Calculated properties

TaCo3 (space group P63/mmc), (11-20) surface by DFT (r2SCAN) => surface energy 2.66 J/m2
monoclinic AsNi4Si3 (space group Pm) by DFT (r2SCAN) => volume 12.4 Å³/atom
triclinic GeLiSSe (space group P-1) by hybrid DFT (HSE06) => calculated band gap 2.16 eV
tetragonal GeIn4S3 (space group I4/mmm) by DFT (r2SCAN) => volume 22.1 Å³/atom
monoclinic Al2BiO6Y (space group P21/m), pH: 7 by a Pourbaix diagram (r2SCAN, with tabulated energies of ions and oxides) => driving force to decompose in water at pH 7 and 1.23 V 0.08 eV per atom, share of its atoms other than O and H that dissolve or leave as gas at pH 7 and 1.23 V 25 %, volume of the solids with oxygen that it turns into at pH 7 and 1.23 V, over its own 0.9
tetragonal F3LiSr2Te (space group P4/nmm) by DFT (r2SCAN) => volume 19.5 Å³/atom
hexagonal Mg3Sc2Sn3 (space group P63/mcm) by DFT (r2SCAN) => formation energy -0.43 eV/atom
KSr15Ir8Ta8O48 (space group R3) by DFT (r2SCAN) => formation energy -2.63 eV/atom
orthorhombic AsB2P (space group Pna21) by DFT (r2SCAN) => bulk modulus 155 GPa
cubic Al2O12PbSb2Sr3 (space group Pn-3m) by DFT (r2SCAN) => density 6.75 g/cm³, energy above competing phases 27 meV/atom, cohesive energy 5.28 eV/atom
orthorhombic Bi2ScZr(010) surface (space group Pnnm) by DFT (r2SCAN) (remark: on (010), with the saddle 0.22 eV below the gas) => barrier to splitting gaseous NH3 in r2SCAN 0.00 eV
orthorhombic Ca5Nb4O19RbTa2 (space group Pmc21) by DFT (r2SCAN) => mean surface energy of the equilibrium shape 0.54 J/m², share of the equilibrium shape on its main form of face 70 %, flatness of the equilibrium shape 4.12, elongation of the equilibrium shape 1.05, formation energy of a 5 nm particle -3.017 eV per atom
hexagonal OTi3(10-12) surface (space group P6222) by DFT (r2SCAN) => work function 3.36 eV
orthorhombic AuIn2PdRh(001) surface (space group Amm2) by the study of adsorption in HSE06 (starting from r2SCAN+rVV10's structures) => adsorption energy of H by HSE06 -0.40 eV
Ta4Ni25 (space group I-43m) by DFT (r2SCAN) => shear modulus 78 GPa, Young's modulus 208 GPa
orthorhombic BMg3Pt5 (space group Pmc21) by DFT (r2SCAN) => net magnetic moment 0.00 μB/atom
orthorhombic AlBeO4Y (space group Pnma) by DFT (r2SCAN) => formation energy -3.40 eV/atom
cubic BiCa3I3 (space group I4132), H_{i} defect by r2SCAN+rVV10, against HSE06's band edges => defect's donor level, below the conduction-band bottom 1.23 eV, defect's acceptor level, above the valence-band top 0.92 eV, defect's deepest level, from the nearer band edge 0.92 eV
monoclinic thallium(I) tungstate (space group C2) by r2SCAN+rVV10 => density 8.26 g/cm³, energy above competing phases -8 meV/atom, cohesive energy 5.24 eV/atom; vs measured: Tl2WO4 (hexagonal): density = 7.854 g/cm³
trigonal Be7HgTe8 (space group P3m1), H_{i} defect by r2SCAN+rVV10, against HSE06's band edges => defect's donor level, below the conduction-band bottom 1.49 eV, defect's acceptor level, above the valence-band top 0.46 eV, defect's deepest level, from the nearer band edge 0.46 eV, formation energy of interstitial H⁺ at the valence-band top 1.58 eV
Ta3NbN4 (space group P-62m) by DFT (r2SCAN) => shear modulus 195 GPa, Young's modulus 487 GPa
orthorhombic AlN4ScSr3 (space group Pnna) by r2SCAN+rVV10 => net magnetic moment 0.00 μB/atom
Li3Y4AgSe8 (space group R-3m) by hybrid DFT (HSE06) => calculated band gap with spin-orbit coupling 2.30 eV
monoclinic Ge2IrNi(110) surface (space group P21/c), spin polarization neglected by r2SCAN+rVV10 => work function 5.00 eV